Computed values

SnS (space group Pnma), -1.5% biaxial strain in the (100) plane
functional: LDA
remark: doubtful: the gap is so narrow that the bands may be crossed or inverted
calculated band gap: 0.12 eV
measured: unstrained SnS (Pnma): band gap = 1.09 eV

CoSe (space group P63/mmc)
functional: BLYP
electronic density of states near the Fermi level (within about 0.2 eV): 1.126 states/eV per atom
average band velocity magnitude at E$_F$: 2.853 10⁵ m/s

ScInS3 (space group Cm)
functional: GGA-PBE
volume: 22.5 A^3/atom

titania-II (space group Pbcn, orthorhombic)
functional: GGA-PBEsol
static ε$_r$: 65.9
measured: TiO2 (rutile, P42/mnm): static permittivity = 100 (ceramic)

cobalt monogermanide (space group P6$_3$/mmc, hexagonal)
functional: GGA-PBEsol
ΔH$_f$: 0.25 eV per atom

aluminium arsenate (space group P3$_1$21, trigonal), +3% biaxial strain parallel to (0001)
functional: GGA-PBEsol
volume: 14.6 A^3/atom
measured: unstrained AlAsO4 (P3121): volume = 13.61 Å³/atom (173 K, diffraction)

ordered In$_{0.5}$Ga$_{0.5}$N (space group P3m1, trigonal)
functional: HSE06@PBE
calculated minimum vertical band gap: 1.339 eV
measured: In0.5Ga0.5N (alloy, wurtzite, P63mc): band gap = 1.75 eV (film, 295 K, optical absorption)

ZnMnS$_2$ (space group Cm, monoclinic), +0.5% biaxial strain parallel to (001)
functional: GGA-PBE
maximum phonon frequency at Γ (simulation cell): 312.4 cm^-1
largest single-site spin moment (m$_{max}$): 3.907 μ_B
total energy per atom referenced to zero strain: 0.357 meV/atom
average in-plane normal stress (+ tensile, − compressive): 0.549 GPa

PdTiZr$_2$Si$_4$ (space group Pm, monoclinic), under uniaxial strain of +1.5% in the [001] direction
functional: optB86b-vdW
electronic density of states near the Fermi level (within about 0.2 eV): 0.410 states/eV per atom

ScCa$_2$SbO$_6$ (space group I4/m, tetragonal)
functional: GGA-PBEsol
ρ: 4.639 g/cm3
mean nearest-neighbour distance: 2.079 Å
lattice parameter a: 5.533 Å
lattice constant c: 8.019 Å
mean distance d$_{avg}$ of the 6 nearest atoms from the Sb site: 1.979 Å

delta-SnAu (space group P6$_3$/mmc, hexagonal), under uniaxial strain of -1% in the [11$\bar{2}$0] direction
functional: GGA-PBEsol
volume: 22.5 A^3/atom
measured: unstrained SnAu (P63/mmc): volume = 22.35 Å³/atom (diffraction)

Ba2LaAg5Te6 (space group C2/m)
functional: GGA-PBEsol
hole eff. mass (directional harmonic avg.): 0.335 m₀

Sn$_2$CuAg$_2$Ni$_3$ (space group Pmm2, orthorhombic), +3% biaxial strain parallel to (001)
functional: AM05
electronic density of states near the Fermi level (within about 0.2 eV): 0.493 states/eV per atom

ordered Ga$_{0.5}$Al$_{1.5}$O$_3$ (space group R$\bar{3}$, rhombohedral), uniaxially strained by +2% along [11$\bar{2}$0], zero transverse strain
functional: GGA-PBE
remark: doubtful
hole eff. mass (directional harmonic avg.): 1.924 m₀

cobalt aluminide (space group R$\bar{3}$m, rhombohedral)
functional: GGA-PBEsol
volume: 11.9 A^3/atom

PZT 50/50 (space group I4/m, tetragonal), +3% biaxial strain parallel to (001)
functional: mBJ
remark: doubtful
conduction-band effective mass: 1.01 m₀